With DFT-HSE06, we obtain for neutral Ta_Mo (site 1 of 5) in Ta₃Mo₅ (space group No. 160) (32-atom host supercell, Ta-rich regime) (remark: doubtful: it includes the strain energy of another functional's geometry) a defect formation energy of -0.60 eV.
With DFT-PBEsol, we obtain for Au_Ag in HfPd₆Ag (space group No. 123) (1 out of 4) a substitution energy E_sub of -0.24 eV.
Calculations on Pb_Al in LiZn₂AlO₄ (space group No. 121) (1 out of 5) with DFT-PBEsol yield a substitution energy E_sub of 6.38 eV.
With DFT-HSE06, we obtain for the (111) surface of Ti6Al2C (space group Fm-3m) (18.9 Å film) an electronic DOS in a window of about ±0.2 eV centered on the Fermi energy of 0.359 states/eV per atom, a spin polarisation in the vicinity of the Fermi level of -64.40 % and a maximum site-projected spin moment of 0.720 μB.
With r2SCAN+SOC, we obtain for Cu substituting for Mg in Mg2ScPd2 (space group P-3m1) (1 in 12) (remark: doubtful: it includes the strain energy of another functional's geometry) a substitution energy E_sub of 0.86 eV.
With r2SCAN+rVV10, we obtain for Mn₂NiO₈ (space group No. 147) a me* of 1.69 mₑ.
With DFT-PBEsol, we obtain for Zr2CoRh2Ni3 (space group F222) an electronic DOS in a window of about ±0.4 eV centered on the Fermi energy of 0.891 states/eV per atom, a spin polarisation in the vicinity of the Fermi level of -27.45 %, a maximum site-projected spin moment of 0.993 μB and a Zr₂Rh₃Ni₃–Zr₂Co₃Ni₃ mixing energy (Pmmm endmembers as reference) of 6.103 meV atom⁻¹.
Calculations on neutral Va_At in AlSeAt (space group No. 12) (36-atom supercell, referenced to the pure elements) with DFT (LDA) (remark: doubtful: it includes the strain energy of another functional's geometry) yield a defect formation energy of 2.20 eV.
Calculations on orthorhombic LaYbO₃ (space group No. 62) with DFT-PBEsol yield a V/N of 14.5 A^3/atom. In experiments on LaYbO3 (Pna21), the volume is 14.65 Å³/atom (diffraction).
With PET-OMAD-S (machine-learned potential), we obtain for neutral Va_Sb in SrCu₂SnSb₂ (space group No. 164) (24-atom supercell, referenced to the pure elements) a defect formation energy of 1.86 eV.
Calculations on Ba₂CoNaN (space group No. 123) with DFT-r2SCAN yield an electronic DOS in a window of about ±0.4 eV centered on the Fermi energy of 0.523 states/eV per atom.
With N12-SX, we obtain for neutral Hf_Sn in HfSnPtS₆ (space group No. 156) (36 atoms per supercell) a calculated widest DOS gap near the Fermi level EF of 1.090 eV and a calculated highest occupied to lowest unoccupied eigenvalue gap of 1.090 eV.
With AK13, we obtain for Cu₃P₂O₈ (space group No. 146) (remark: not the ground state) a maximum site-projected spin moment of 0.673 μB. Experiment gives Cu3P2O8 (P-1) an ordered moment of 0.68 μB (for Cu).
With DSH, we obtain for okayamalite (Ca₂B₂SiO₇) a calculated widest DOS gap near the Fermi level EF of 9.716 eV and a calculated highest occupied to lowest unoccupied eigenvalue gap of 9.716 eV.
With DFT-r2SCAN, we obtain for a (010) film of Mg2ZnSi (about 8 Å thick (on the ordered crystal's own axes), with Cd for the outermost Mg) an electron work function of 4.50 eV.
With MACE-MPA-0 (machine-learned potential), we obtain for LaFeSi₂ (space group No. 63) a V/N of 18.1 A^3/atom.
With PET-OMat-S (machine-learned potential), we obtain for SrCo₃Rh₂P₂ (space group No. 8) a V/N of 14.6 A^3/atom.
Calculations on HfTiPdCu (space group No. 99) with DFT-PBEsol yield a formation energy of -0.39 eV per atom.
With r2SCAN+rVV10, we obtain for Bi_Se (site 3 of 5) in ordered Cd₀.₈₇₅Zn₀.₁₂₅Se₀.₆₂₅Te₀.₃₇₅ (space group No. 156) (1 out of 15) a substitution energy E_sub of 2.69 eV.
Calculations on an atomically thin sheet of CuBiSeTe with DFT-PBEsol yield an electron affinity (EA) of 4.64 eV.
Calculations on the Hf₂NbC₃ (001) surface (space group No. 139) (t_film = 13.6 Å) with DFT (LDA) yield an electronic DOS in a window of about ±0.2 eV centered on the Fermi energy of 0.205 states/eV per atom.
With DFT-r2SCAN, we obtain for neutral Oᵢ in ZnIn₂TiO₆ (space group No. 146) (40 atoms per supercell) a calculated widest DOS gap near the Fermi level EF of 2.988 eV and a calculated highest occupied to lowest unoccupied eigenvalue gap of 2.988 eV.
Calculations on Ba2Mg17 (space group R-3m) with mBEEF yield an electronic DOS in a window of about ±0.4 eV centered on the Fermi energy of 0.483 states/eV per atom.
Calculations on the Sc₄TiIn₅ (110) surface (space group No. 123) (t_film = 4.4 Å) with DFT (LDA) (remark: doubtful: it includes the strain energy of another functional's geometry) yield a surface energy per unit area of 1.28 J/m2.